DFT results

crystal & space group & case & theory & remark & result & experimental value \\
\hline
monoclinic Ti2GeNiSi2 & C2, #5 & - & r²SCAN & - & density of electronic states g(E) within roughly 0.4 eV on either side of the Fermi level 0.752 states/eV per atom & - \\
hexagonal NaSnP (sodium tin phosphide) & P6_3mc, #186 & (11-20) surface plane, 3.8 Å thick film & r²SCAN & - & ionization potential (IP) 3.90 eV & - \\
zincblende cadmium selenide (110) & - & 6.5 Å thick film & GGA-PBEsol & - & ionization potential (IP) 5.63 eV & CdSe (wurtzite, P63mc): ionisation energy = 6.62 eV ((110) face, photothreshold) \\
NaCl-type thorium mononitride & - & Br replacing N, substitution level 1/16 & PBEsol+SOC & doubtful: it includes the strain energy of another functional's geometry & ΔE_sub 2.86 eV & - \\
ZrTiSe2S2 & Cmmm & - & SCAN & - & density of electronic states g(E) within roughly 0.4 eV on either side of the Fermi level 0.151 states/eV per atom & - \\
rhombohedral PbSnSTe & R3m, #160 & Bi replacing Sn, substitution level 1/7 & PET-OMAD-S (machine-learned potential) & - & ΔE_sub 0.38 eV & - \\
rhombohedral SnBiSbTe4 & R3m, #160 & 2D form, number of layers: 1 & optB88-vdW & doubtful & CBM depth below vacuum 4.29 eV & - \\
tetragonal ZrTiN2 (zirconium titanium nitride) & P4/mmm, #123 & neutral N-site vacancy (next to 2 Ti and 4 Zr), 32-atom cell, chemical potentials of the pure elements & SevenNet-l3i5 (machine-learned potential) & - & formation energy E_f 3.00 eV & - \\
monoclinic Hf3CN2 & P2_1/m, #11 & - & r²SCAN & - & average distance between Hf and its 6 nearest neighbours 2.278 Å & - \\
c-boron phosphide & - & - & PET-OMAD-S (machine-learned potential) & - & volume per atom 11.5 Å³ per atom & volume = 11.68 Å³/atom (diffraction) \\
IrInBi & F-43m & - & GGA-PBE & - & density of electronic states g(E) within roughly 0.2 eV on either side of the Fermi level 0.458 states/eV per atom; mean Fermi speed 6.932 10⁵ m/s & - \\
trigonal Al5GaAs6 (aluminum gallium arsenide) & P31m, #157 & (10-10) surface plane, 6.1 Å thick film & MACE-MPA-0 (machine-learned potential) & - & surface energy γ 0.60 J m-2 & - \\
monoclinic Ti5C2N3 & C2/m, #12 & vanadium replacing Ti (next to 4 C and 2 N), substitution level 1/15 & GGA-PBE & - & density of electronic states g(E) within roughly 0.4 eV on either side of the Fermi level 0.348 states/eV per atom & - \\
hexagonal Ta5NbN6 (tantalum niobium nitride) & P-62m, #189 & - & MACE-MPA-0 (machine-learned potential) & - & volume per atom 11.2 Å³ per atom & - \\
monoclinic Sc4SnO8 (scandium tin oxide) & C2/m, #12 & neutral O-site vacancy (next to 1 Sc and 2 Sn), 26-atom cell, chemical potentials of the pure elements & GGA-PBE & - & formation energy E_f 4.19 eV & - \\
L10 IrV (110) & - & 5.8 Å thick film & GGA-PBEsol & - & surface energy γ 3.34 J m-2 & - \\
monoclinic bismuth disulfide (BiS2) & C2/m, #12 & - & GGA-PBEsol & - & shortest interatomic distance 2.058 Å & - \\
cubic gallium nitride (110) & - & 11.1 Å thick film & optB86b-vdW & - & CBM depth below vacuum 4.42 eV & GaN (wurtzite, P63mc): electron affinity = 4.1 eV (298 K) \\
trigonal Nb4WCN4 & P3m1, #156 & P replacing C, substitution level 1/4 & r2SCAN+SOC & doubtful: it includes the strain energy of another functional's geometry & ΔE_sub 0.87 eV & - \\
rocksalt tin telluride & - & neutral Sn-site vacancy, cell size N_atoms = 32 & HSE & - & theoretical HOMO-LUMO gap 0.000 eV; net μ_spin per cell 2 μ_B; largest on-site spin moment 0.050 μ_B & - \\
monoclinic Ga2B2N2SbAs & Pm, #6 & - & GGA-PBEsol & - & enthalpy of formation -0.12 eV per atom & - \\
rhombohedral titanium(III) oxyfluoride (TiOF) & R-3m, #166 & - & GGA-PBEsol & - & lattice parameter a 3.447 Å; lattice constant c 17.32 Å; calculated density 4.632 g/cm³; avg. NN distance rNN 2.089 Å; shortest interatomic distance 2.021 Å & TiOF (rutile, P42/mnm): density = 4.22 g/cm³ (X-ray density, X-ray cell) \\
HfNb3Ti2C6 & C2/m & (100) surface, 6.6 Å film & DFT-LDA & - & density of electronic states g(E) within roughly 0.2 eV on either side of the Fermi level 0.246 states/eV per atom & - \\
WC-type molybdenum mononitride (11-20) & - & 4.3 Å thick film & DFT-LDA & doubtful: it includes the strain energy of another functional's geometry & surface energy γ 2.70 J m-2 & - \\